DFT results

At the PBEsol+SOC level, BiCuMgK3O6 in C2 shows a magnetic moment of 0.08 μB per atom.
According to LDA, AlTiCeLaO6 in R3 has a magnetic moment of 0.20 μB per atom.
According to HSE03, CrRh2Sn in I4/mmm (-1% uniaxial strain along [110]) has a magnetic moment of 0.00 μB per atom.
According to r2SCAN+D3(BJ), ErHBr2 in P63/mmc has a magnetic moment of 0.75 μB per atom.
According to HSE, Au2Co2Mo in P-3m1 has a magnetic moment of 0.82 μB per atom.
According to AM05+SOC, Fe7Mn in Fm-3m has a magnetic moment of 2.70 μB per atom.
At the r²SCAN level, WV3S6Te2 in P3m1 shows a magnetic moment of 0.24 μB per atom.
According to BLYP, V6Mn4CoPd in I4/mmm (remark: doubtful) has a magnetic moment of 0.06 μB per atom.
At the optB86b-vdW+U level, orthorhombic CuGeO3 in Pmma (+1% biaxial strain in the (001) plane) (remark: not the ground state) shows a magnetic moment of 0.20 μB per atom.
According to LAK, Al2PtIr2FeTi2 in P-4m2 has a magnetic moment of 0.13 μB per atom.
At the r²SCAN level, CoIr2Ru2 in Immm shows a magnetic moment of 0.38 μB per atom.
At the GGA-PBEsol level, AlFeCr2 in Pmmm (+1.2% biaxial strain in the (001) plane) (remark: doubtful) shows a magnetic moment of 0.24 μB per atom.
At the r2SCAN-L level, V3Mo3Au2 in R32 shows a magnetic moment of 0.27 μB per atom.
At the PBEsol+SOC level, NdNi4Ag in F-43m shows a magnetic moment of 0.26 μB per atom.
According to HSE, AlMnF5 in Immm (+2.4% biaxial strain in the (100) plane) has a magnetic moment of 0.71 μB per atom.
According to AM05, VNb in Fd-3m (on the lattice of TaNb) (remark: doubtful) has a magnetic moment of 0.18 μB per atom.
At the LDA level, CrSiTe3 in R-3 (+2.4% uniaxial strain along [1-100], other dimensions held) shows a magnetic moment of 0.60 μB per atom. As measured, unstrained CrSiTe3 (R-3) has a saturation moment per atom of 0.56 μB (single crystal, 2 K, vibrating sample magnetometry).
According to WC, Heusler GaMnCo2 (-1% biaxial strain in the (111) plane) has a magnetic moment of 1.02 μB per atom. In the lab, unstrained GaMnCo2 (L21 full Heusler, Fm-3m) shows a saturation moment per atom of 1 μB (single crystal, SQUID magnetometry).
At the GGA-PBEsol level, rhombohedral BiFeO3 in R3c (-1% biaxial strain in the (10-10) plane) shows a magnetic moment of 0.00 μB per atom. Experimentally, BiFeO3 (perovskite) has a saturation moment per atom of 0.01 μB (in a saturating field, 5 K, weak ferromagnetism of canted antiferromagnet, epitaxial film, SQUID magnetometry).
According to r2SCAN+rVV10, MnSc2O in R3m has a magnetic moment of 0.58 μB per atom.
According to mTASK, chromium(III) fluoride (CrF3) in R-3c has a magnetic moment of 0.75 μB per atom.
According to r²SCAN, ZnMn3O4 in P-43m (remark: not the ground state) has a magnetic moment of 1.88 μB per atom.
At the rev-vdW-DF2+U level, MoSbF6 in R-3 shows a magnetic moment of 0.38 μB per atom.
According to GGA-PBEsol, LuCoC in P42/mmc has a magnetic moment of 0.13 μB per atom.
According to v2-sregTM, ZnCoSr2O2Se2 in P3m1 (remark: not the ground state) has a magnetic moment of 0.37 μB per atom.
At the PBEsol+SOC level, Au5Cr in P2/m (remark: not the ground state) shows a magnetic moment of 0.70 μB per atom.
According to r²SCAN, Co3FeB2 in Fmm2 has a magnetic moment of 1.10 μB per atom.
At the HSE level, CeZrPd2Sb2 in C2/m (+1.5% uniaxial strain along [11-20]) shows a magnetic moment of 0.01 μB per atom.
At the BLYP level, Ir4Fe in I4/m (remark: not the ground state) shows a magnetic moment of 0.65 μB per atom.
At the HSE level, manganese sulfide (MnS) in Cmc21 shows a magnetic moment of 0.00 μB per atom.
At the GGA-PBEsol level, SnCoCe3 in Pm-3m shows a magnetic moment of 0.36 μB per atom.
According to GGA-PBEsol, D019 SnFe3 has a magnetic moment of 1.64 μB per atom. Measurements on it find a saturation moment per atom of 1.7 μB (single crystal, 2 K, SQUID magnetometry).